Computed values

Q: What does rev-vdW-DF2 give for ReS2Se2Ti in P3m1, trigonal?
A: The average volume per atom is 19.6 A^3/atom.

Task: estimate the DFT (PBEsol) result for a 2D sheet of MnS2 (remark: not the ground state).
Answer: net magnetization 0.94 μB per atom

Task: estimate the r2SCAN meta-GGA result for ordered CdSnS0.5SeTe0.5 in Pmm2, orthorhombic (2 + 2 superlattice).
Answer: formation enthalpy -0.45 eV atom⁻¹

Q: What does DFT (PBEsol) give for AsMg3Sb in P2/m, monoclinic (1 + 1 superlattice)?
A: The volumetric mass density is 3.812 g cm⁻³, the average nearest-neighbor distance is 2.731 Å, the cell length a is 6.939 Å, the cell parameter along the b axis is 4.428 Å, the lattice constant c is 7.647 Å and the cell angle beta (conventional cell) is 90.80 degrees.

Task: estimate the PET-OMAD-S (machine-learned potential) result for a sheet of GeBiSbTe4 (remark: doubtful: it includes the strain energy of another functional's geometry).
Answer: formation enthalpy -0.11 eV atom⁻¹

Q: What does DFT (PBEsol) give for β-As2Mg3 (remark: doubtful)?
A: The total (electronic + ionic) dielectric constant is 23.3.

Task: estimate the Stillinger-Weber (force field) result for ordered CdS0.5Te0.25Se0.25 in P-4m2, tetragonal (1 + 1 superlattice).
Answer: bulk elastic modulus 53 GPa

Task: estimate the DFT (PBE) result for ordered Ba0.5Sr0.5Cl2 in Pmmn, orthorhombic (2 + 2 superlattice).
Answer: mean separation ⟨d⟩ between barium and its 8 closest neighbors 3.173 Å

Task: estimate the DFT-LDA result for a 2D sheet of InSe.
Answer: valence band maximum below the vacuum level 6.22 eV

Task: estimate the RPBE result for Al2AsB2N2P in P3m1, trigonal (3 + 3 superlattice).
Answer: calculated bandgap energy 0.37 eV

Task: estimate the r2SCAN meta-GGA result for Ag2LaO4Sc in P2/m, monoclinic (1 + 1 superlattice).
Answer: electron effective mass 0.70 m0

Q: What does DFT-LDA give for Al2Ga2NP3 in Cm, monoclinic (2 + 2 superlattice)?
A: The average volume per atom is 17.8 A^3/atom.

Task: estimate the DFT (PBE) result for AlInMnNi in P4mm, tetragonal (1 + 1 superlattice).
Answer: electronic density of states near the Fermi level (within about 0.4 eV) 0.544 states/eV per atom, electron spin polarization in an energy window around E_F -10.30 % and highest spin magnetic moment among all atomic sites 2.737 Bohr magnetons

Task: estimate the PBE+D3 result for a 2D sheet of Bi2S3 (two layers, turned 180°, S over S).
Answer: interlayer binding energy of the bilayer 0.201 J m-2

Task: estimate the EAM (force field) result for CuNi2Pt in P3m1, trigonal.
Answer: Hill-averaged shear modulus G_H 53.35 GPa, Hill Young's modulus E_H 143.7 GPa, elastic stiffness constant C11 249.4 GPa, elastic stiffness constant C12 149.6 GPa, elastic stiffness constant C13 94.84 GPa and elastic stiffness constant C33 238.0 GPa

Q: What does DFT-LDA give for ordered Ba0.5Sr0.5ZrO3 in Pmma, orthorhombic (2 + 2 superlattice) (remark: doubtful)?
A: The hole conductivity effective mass (directional harmonic mean) is 1.237 m0.

Q: What does HSE06@PBE give for a 2D sheet of S2Sn (two layers, parallel, S over a deeper S)?
A: The calculated bandgap energy is 2.29 eV.

Task: estimate the DFT (PBEsol) result for CdMnN2P2Sn2 in P3m1, trigonal (1 + 1 superlattice).
Answer: volumetric mass density 5.779 g cm⁻³, average nearest-neighbor distance 2.155 Å, cell length a 3.334 Å, lattice constant c 14.77 Å, mean nearest-neighbor distance d_NN(Mn) 1.847 Å and mean nearest-neighbor distance d_NN(Cd) 2.235 Å

Q: What does r2SCAN meta-GGA give for a 2D sheet of S2Ta?
A: The electronic density of states near the Fermi level (within about 0.2 eV) is 0.475 states/eV per atom.

Q: What does PW91 give for delafossite ScAgO2 in R-3m?
A: The calculated bandgap energy is 2.16 eV.
Experimentally, it has an optical gap of 3.8 eV (powder, diffuse reflectance).

Q: What does r2SCAN meta-GGA give for Co2FeNi in P3m1, trigonal?
A: The electronic density of states near the Fermi level (within about 0.4 eV) is 0.697 states/eV per atom, the electron spin polarization in an energy window around E_F is -62.80 % and the highest spin magnetic moment among all atomic sites is 2.768 Bohr magnetons.

Task: estimate the LAK result for CuFe2Ni4Pt in P2/m, monoclinic (1 + 1 superlattice).
Answer: electronic density of states near the Fermi level (within about 0.4 eV) 0.730 states/eV per atom, electron spin polarization in an energy window around E_F -65.02 % and highest spin magnetic moment among all atomic sites 3.199 Bohr magnetons

Q: What does PET-OMat-S (machine-learned potential) give for rutile GeO2 in P42/mnm?
A: The average volume per atom is 9.8 A^3/atom.
In experiments on it, the volume is 9.22 Å³/atom (diffraction).

Task: estimate the DFT-LDA result for a 2D sheet of Bi2SeTe2 (two layers, parallel, Te over Te).
Answer: interlayer binding energy of the bilayer 0.304 J m-2

Task: estimate the PET-OMat-S (machine-learned potential) result for ZnHgSTe in P3m1.
Answer: Hill-averaged shear modulus G_H 17.15 GPa, Hill Young's modulus E_H 45.65 GPa, elastic stiffness constant C11 68.87 GPa, elastic stiffness constant C12 34.90 GPa, elastic stiffness constant C13 27.26 GPa and elastic stiffness constant C33 89.03 GPa

Q: What does r2SCAN+rVV10 give for a 2D sheet of CdSc2Se4 (two layers, turned 180°, Se over Sc)?
A: The calculated bandgap energy is 1.33 eV.

Task: estimate the optB86b-vdW result for a 2D sheet of SSeSn (two layers, parallel, S over S).
Answer: interlayer binding energy of the bilayer 0.330 J m-2

Q: What does DFT (PBE) give for STi in Cmcm, orthorhombic?
A: The calculated bandgap energy is 0.00 eV.

Q: What does GLLB-SC give for a 2D sheet of Ge2S5Sb2 (two layers, parallel, S over a deeper S)?
A: The calculated minimum direct band gap is 0.944 eV.

Task: estimate the DFT (PBEsol) result for Sc2AlInN4 in Pmma (2 + 2 superlattice) (remark: doubtful).
Answer: hole conductivity effective mass (directional harmonic mean) 0.569 m0

Task: estimate the DFT (PBEsol) result for ordered Hf1.5Zr1.5CN in R3, rhombohedral (2 + 2 superlattice).
Answer: electronic density of states near the Fermi level (within about 0.4 eV) 0.576 states/eV per atom

Q: What does PBEsol+D3(BJ) give for wurtzite MgO in P63mc?
A: The electron effective mass is 0.34 m0.